As measured, CdVO3 (Pnma) has a net moment of 0.2 μB/atom (roughly, at 2 K, by SQUID magnetometry, on a polycrystal). We ran PBE+U on cadmium vanadium oxide (CdVO3) [Pnma, #62] and found that its magnetic moment is 0.20 μB per atom.